First-principles data

PET-OMat-S (machine-learned potential) gives ScCuS$_{2}$ [R$\bar{3}$m, #166] an average volume per atom of 22.0 Å3/atom. In the lab, ScCuS2 (P3m1) shows a volume of 18.40 Å³/atom (diffraction).

BLYP predicts that Ni$_{2}$AgSn$_{2}$ [P3m1, #156] has an average volume per atom of 18.8 Å3/atom.

MACE-MPA-0 (machine-learned potential) gives InAl$_{2}$N$_{3}$ [P3m1, #156] (+3% uniaxial strain along [0001]) an average volume per atom of 12.5 Å3/atom.

PET-OMAD-S (machine-learned potential) gives Be$_{3}$HgTe$_{4}$ [P$\bar{4}$3m, #215] (+1.5% biaxial strain in the (110) plane) an average volume per atom of 25.5 Å3/atom.

r2SCAN meta-GGA gives NbOsRh2 [C2/m] an average volume per atom of 14.6 Å3/atom.

GFN1-xTB (tight binding) gives Ru$_{7}$Al [Fm$\bar{3}$m, #225] an average volume per atom of 13.4 Å3/atom.

HSE06 hybrid DFT predicts that NiAuIn2 [P-3m1] has an average volume per atom of 19.8 Å3/atom.

r2SCAN meta-GGA predicts that VTaGe4 [C2/m] (at 10 GPa) has an average volume per atom of 14.5 Å3/atom.

OFR2 predicts that BaMgGa$_{3}$ [I$\bar{4}$m2, #119] has an average volume per atom of 22.9 Å3/atom.

r2SCAN meta-GGA gives MgNi$_{2}$Sb [Immm, #71] an average volume per atom of 14.3 Å3/atom. As measured, MgNi2Sb (Fm-3m) has a volume of 13.84 Å³/atom (diffraction).

DFT (PBEsol) predicts that K$_{3}$ClBr$_{2}$ [P$\bar{3}$m1, #164] (at 1 GPa) has an average volume per atom of 31.7 Å3/atom.

DFT (PBEsol) predicts that Ti$_{3}$Mo$_{2}$Si$_{2}$C$_{7}$ [R3m, #160] (-2.25% biaxial strain in the (0001) plane) has an average volume per atom of 11.7 Å3/atom.

HSE06 hybrid DFT predicts that LiY$_{2}$O$_{3}$H [Immm, #71] has an average volume per atom of 10.3 Å3/atom.

N12 gives titanium orthosilicate [Cmmm, #65] an average volume per atom of 8.9 Å3/atom.

PET-OMAD-S (machine-learned potential) gives Sr$_{2}$AuP [Fm$\bar{3}$m, #225] an average volume per atom of 25.3 Å3/atom.

r2SCAN meta-GGA gives SrPt4O8 [R-3m] an average volume per atom of 15.6 Å3/atom.

r2SCAN meta-GGA predicts that MoSi$_{2}$C$_{3}$ [Imm2, #44] has an average volume per atom of 11.2 Å3/atom.

r2SCAN meta-GGA gives Lu$_{2}$IrNi$_{3}$ [R$\bar{3}$m, #166] an average volume per atom of 15.1 Å3/atom.

HSE06 hybrid DFT predicts that BeHgCd$_{2}$S$_{4}$ [R3m, #160] has an average volume per atom of 22.7 Å3/atom.

HISS predicts that NbCo [Pmma, #51] has an average volume per atom of 13.8 Å3/atom.

r2SCAN meta-GGA predicts that Mg$_{5}$ZnTe$_{2}$SSe$_{3}$ [P1, #1] has an average volume per atom of 27.2 Å3/atom.

PET-OMat-S (machine-learned potential) gives YRuGeSi$_{2}$ [Fmm2, #42] an average volume per atom of 17.8 Å3/atom.

BEEF-vdW gives PdAuAgSn$_{2}$ [P3m1, #156] an average volume per atom of 22.0 Å3/atom.

DFT (PBEsol) gives RuIr3 [Fmmm] an average volume per atom of 13.9 Å3/atom.